Calculated properties

r2SCAN meta-GGA gives Sc3IrCu2Al3 (P-62m) a theoretical density of 5.800 g/cm3, a mean nearest-neighbour (NN) spacing of 2.616 Å, a cell length a of 6.584 Å, a lattice parameter c of 4.081 Å and a mean Ir-site bond distance (CN = 9) of 2.639 Å.

HSE06 hybrid DFT gives a 2D form of HfZrTi2Se8 a calculated smallest direct gap of 0.617 eV.

rVV10 gives C11H15CuCl2N2O2 (P1) (remark: doubtful: the cell isn't fully relaxed) a directionally averaged hole effective mass (harmonic mean) of 3.327 mₑ.

MACE-MPA-0 (machine-learned potential) predicts that Ca2MgAg4Al3 (P-4m2) has an E_f of -0.25 eV atom⁻¹.

r2SCAN meta-GGA gives YNiSi (I4_1md) an atomic volume of 18.0 Å³ per atom.

HSE06 hybrid DFT gives pyrochlore lanthanum zirconate (+2% biaxial strain in the (001) plane, other dimensions held) a mean nearest-neighbour (NN) spacing of 2.187 Å, a shortest center-to-vertex distance in the O coordination polyhedron of 2.117 Å and a longest O bond length in the first coordination shell of 2.366 Å.

HSE06 hybrid DFT gives CdAl4SbAs3Se (Pm) (+1.5% biaxial strain in the (100) plane) a longest Cd bond length in the first coordination shell of 2.776 Å and a perpendicular strain ε_⊥ along the (100) normal of -0.885 %.

HSE06 hybrid DFT gives sodium orthoantimonate (P-43n) a calculated smallest direct gap of 4.110 eV.

DFT (PBEsol) gives CsRhSe2 (R-3m) an atomic volume of 24.7 Å³ per atom.

HSE06+D3 gives C2I4O2Pt2 (C2/c) an atomic volume of 30.7 Å³ per atom.

PET-MAD-S 1.6 (machine-learned potential) gives zinc-blende magnesium telluride (+1% biaxial strain in the (110) plane) a strain energy of 1.265 meV per atom and a mean in-plane stress (negative in compression) of 0.574 GPa.

DFT (PBEsol) predicts that PtC2O4 (P2_1/c) has an energy at which optical absorption first reaches 10 per micrometre of 1.582 eV, a reflectance (589 nm) of 17.36 %, a n(589 nm) of 1.714, an extinction coefficient k at 589 nm of 0.965, a n(193 nm) of 1.589 and an extinction coefficient k at 193 nm of 0.644.

r2SCAN meta-GGA predicts that MoPd (Pmma) (+3% biaxial strain in the (100) plane) has a cell length a of 4.375 Å, a lattice parameter b of 2.800 Å, a lattice parameter c of 5.105 Å, a theoretical density of 10.75 g/cm3, a mean nearest-neighbour (NN) spacing of 2.722 Å and a shortest center-to-vertex distance in the Pd coordination polyhedron of 2.738 Å.

WC predicts that LaYSbP (R3m) (remark: doubtful: it includes the strain energy of another functional's geometry) has an E_f of -1.40 eV atom⁻¹.

vdW-DF-C09 gives KNiO6I (P312) a calculated smallest direct gap of 1.189 eV.

MS-B86bl predicts that TiFe3 (Pm-3m) (remark: doubtful) has an average DOS within approximately ±0.2 eV of the Fermi level of 1.083 states/eV per atom, an average band velocity magnitude at E_F of 1.798 10⁵ m/s, a spin polarization P close to the Fermi level of -92.68 % and a maximum local spin moment of 2.260 Bohr magnetons.

HSE06 hybrid DFT gives SnZnSe2 (P6_3mc) a calculated smallest direct gap of 1.160 eV and a directionally averaged hole effective mass (harmonic mean) of 0.368 mₑ.

r²SCAN+D3(BJ) gives C24H20Si (P-42_1c) (+0.5% biaxial strain in the (110) plane) an atomic volume of 9.5 Å³ per atom. As measured, unstrained C24H20Si (P-421c) has a volume of 10.29 Å³/atom (293 K, diffraction).

PET-OMat-S (machine-learned potential) gives Fe13Ge3 (Pm-3m) an atomic volume of 11.7 Å³ per atom.

PET-OMat-S (machine-learned potential) predicts that ZrIrCo4 (F-43m) (+0.5% uniaxial strain along [001]) has a strain energy of 0.206 meV per atom and a uniaxial stress (tension positive) of 0.989 GPa.

HSE06 hybrid DFT gives MgMnCuPt (F-43m) (remark: not the ground state) a bulk elastic modulus of 107 GPa.

SCAN+rVV10 gives Sr2Sc2O5 (P4/mmm) (-1% uniaxial strain along [100]) a calculated smallest direct gap of 2.366 eV.

rSCAN predicts that TaRuCuPt (Pmmm) has an average DOS within approximately ±0.2 eV of the Fermi level of 0.189 states/eV per atom and an average band velocity magnitude at E_F of 5.181 10⁵ m/s.

HSE06 hybrid DFT predicts that B5P2AsSb2 (P1) (P1 order with 56% unlike pairs) has an atomic volume of 14.2 Å³ per atom.